First-principles data

- rhombohedral CdSn4STe4 (R3m): SevenNet-0 (machine-learned potential) cell volume per atom 30 Å3/atom
- HfZrGe2O8 (P2): DFT (r2SCAN) computed energy band gap 4.2 eV
- portlandite (CaH2O2): r²SCAN+rVV10 cell volume per atom 10 Å3/atom; vs measured: volume = 10.84 Å³/atom (83 K, diffraction)
- hexagonal AlRh (P-6m2), at the lattice parameters of RhCo: DFT (PBEsol) electronic density of states at the Fermi level N(E_F) 0.570 states/eV per atom, average v_F 6.236 10⁵ m/s
- eta2-CuAl (C2/m), +4.5% [001] uniaxial strain: DFT (r2SCAN) d_max from Al to its first coordination shell 3.167 Å, strain averaged over the two transverse directions -0.955 %
- L12 Al3Sc, (001) in-plane biaxial strain of -0.75%: DFT (PBE) density 3.055 g/cm³, mean nearest-neighbour distance 2.882 Å, min. Sc–1NN distance 2.882 Å, d_max from Sc to its first coordination shell 2.898 Å, ε_⊥ (normal to the (001) plane) 0.356 %; vs measured: unstrained Al3Sc (Pm-3m): density = 3.032 g/cm³ (X-ray density)
- rhombohedral GeSi7C8 (R3m): MACE-MPA-0 (machine-learned potential) (remark: without LO-TO splitting) highest Γ-point phonon frequency 861 cm-1
- K (Im-3m): DFT (PBE) cell volume per atom 74 Å3/atom; vs measured: volume = 72.23 Å³/atom (78 K, diffraction)
- WMoN2Br2 (P-6m2): DFT (LDA) (remark: doubtful: it includes the strain energy of another functional's geometry) heat of formation 0.0 eV per atom
- hexagonal VW3S8 (P-6m2): PBE+D3(BJ) D(E) averaged from about 0.4 eV below to about 0.4 eV above E_F 0.153 states/eV per atom, near-E_F spin polarization -23.58 %, highest spin magnetic moment among all atomic sites 0.719 μB
- ScGaN2 (P3m1): DFT (r2SCAN) computed energy band gap 2.6 eV
- TiO2 (P42/nmc), on the lattice of HfO2: hybrid DFT (HSE06) computed energy band gap 3.2 eV; vs measured: unstrained TiO2 (anatase, I41/amd): band gap = 3.2 eV
- tetragonal SnZnPbSe4 (I-4), +1% [001] uniaxial strain: DFT (r2SCAN) cell volume per atom 32 Å3/atom
- SiO2 (P6222): DFT (PBE) energy per atom referenced to the C2 structure -28.28 meV/atom
- monoclinic VTiZr2Si8 (P2): DFT (PBEsol) cell volume per atom 15 Å3/atom
- Sb4S3Se3, 2D sheet: DFT (PBE) heat of formation -0.2 eV per atom
- HfZr2TiSi8 (Amm2): DFT (r2SCAN) D(E) averaged from about 0.4 eV below to about 0.4 eV above E_F 0.231 states/eV per atom
- AlIn3 (Pm-3m): WC (remark: doubtful) D(E) averaged from about 0.2 eV below to about 0.2 eV above E_F 0.511 states/eV per atom, average v_F 11.77 10⁵ m/s
- rhombohedral ZnMgO2 (R-3m): DFT (PBEsol) (remark: without LO-TO splitting) highest Γ-point phonon frequency 535 cm-1
- FeCoPt (C2/m), +3% biaxial strain in the (100) plane: rSCAN magnetic moment 1.7 μ_B/atom
- KAgH2O2 (Pm): revPBE (remark: doubtful: it includes the strain energy of another functional's geometry) heat of formation -0.8 eV per atom
- Cu4O3 (I41/amd), -1.5% biaxial strain in the (001) plane: PET-OMat-S (machine-learned potential) cell volume per atom 12 Å3/atom; vs measured: unstrained Cu4O3 (I41/amd): volume = 12.09 Å³/atom (diffraction)
- orthorhombic Ge2SSe (Pmn21), biaxially strained by +3% in the (010) plane, cell otherwise fixed: rev-vdW-DF2 energy relative to the unstrained structure 10.71 meV/atom, average in-plane stress (σ_xx + σ_yy)/2 (tensile > 0) 2.489 GPa
- orthorhombic ZnMg3O4 (Imm2): rSCAN harmonic mean of the directional hole effective masses 1.999 m0
- GeBi2Te4, 2D sheet: HSE06@PBE computed energy band gap 0.7 eV
- monoclinic AlGa2BN4 (Pm), (001) in-plane biaxial strain of -1%: HSE06@PBE computed E_g (direct) 3.697 eV
- monoclinic Ge2Sc2STe4 (Cm): PET-OMat-S (machine-learned potential) lowest q = 0 optical phonon frequency ν_opt (minus sign if imaginary) -109.8 cm-1
- tetragonal GeSc2Se2Te2 (I-4m2): DFT (PBEsol) cell volume per atom 25 Å3/atom
- monoclinic Sn2Cu5Ag (Pm): DFT (LDA) lattice parameter along the a axis 4.829 Å, cell parameter along the b axis 4.282 Å, c 5.479 Å, density 9.721 g/cm³, mean nearest-neighbour distance 2.598 Å, ∠(a, c) of the conventional cell 91.09 degrees
- trigonal ScLiS2 (P3m1), (0001) in-plane biaxial strain of -1%: PBE+D3(BJ) ε_⊥ (normal to the (0001) plane) 0.939 %
- orthorhombic Hf2SrBaO6 (Pmm2): DFT (PBE) m_e* 0.49 m0
- MgSiAs2 (Pna21): DFT (PBEsol) cell volume per atom 23 Å3/atom